Computed values

compound	symmetry	case	theory	remark	top optical phonon [cm⁻¹]	experiment
RbPBr6	C2/m, monoclinic	-	PBEsol	without LO-TO splitting	353	-
MnCo5Ni2	I4/mmm, tetragonal	-	PBEsol	without LO-TO splitting	309	-
SrAl2O4	P21/m, monoclinic	-	SevenNet-0 (machine-learned potential)	without LO-TO splitting	654	-
LiCo2P2	I4/mmm, tetragonal	lattice fixed to that of MgCo2P2	SevenNet-l3i5 (machine-learned potential)	without LO-TO splitting	446	-
rhombohedral BaTiO3	-	biaxially strained by +0.8% in the (0001) plane	PBEsol	without LO-TO splitting	514	unstrained BaTiO3 (R3m): highest zone-centre phonon 522 cm⁻¹ (single crystal, Raman scattering)
CaAuAg	Imm2, orthorhombic	-	HSE06	without LO-TO splitting	190	-
CMo2	P-3m1, trigonal	biaxially strained by -0.75% in the (10-10) plane	HSE06	without LO-TO splitting	645	-
GaAl4N5	Immm	at 9 GPa	PBEsol	without LO-TO splitting	798	-
Rb3ClBr2	P-3m1, trigonal	-	MACE-MPA-0 (machine-learned potential)	without LO-TO splitting	137	-
In7As2Sb5	R3m	-0.75% uniaxial strain along [11-20]	PBEsol	without LO-TO splitting	204	-
Ti5In	P-62m, hexagonal	ε_biax = +1% in the (0001) plane, all other strains zero	r2SCAN	without LO-TO splitting	249	-
CdHg2S2Se	R3m, rhombohedral	-	PBEsol	without LO-TO splitting	280	-
Cs2CaMgF6	Fm-3m, cubic	-	PBEsol	without LO-TO splitting	422	-
RuCoAl	Cmcm, orthorhombic	biaxially strained by -1.6% in the (001) plane	PBEsol	without LO-TO splitting	414	-
Ga2GeTe	I-42d, tetragonal	-	PET-MAD-S 1.6 (machine-learned potential)	without LO-TO splitting	295	-
Ag3AsO4	P-43n, cubic	biaxially strained by +2% in the (001) plane	PET-OMAD-S (machine-learned potential)	without LO-TO splitting	727	-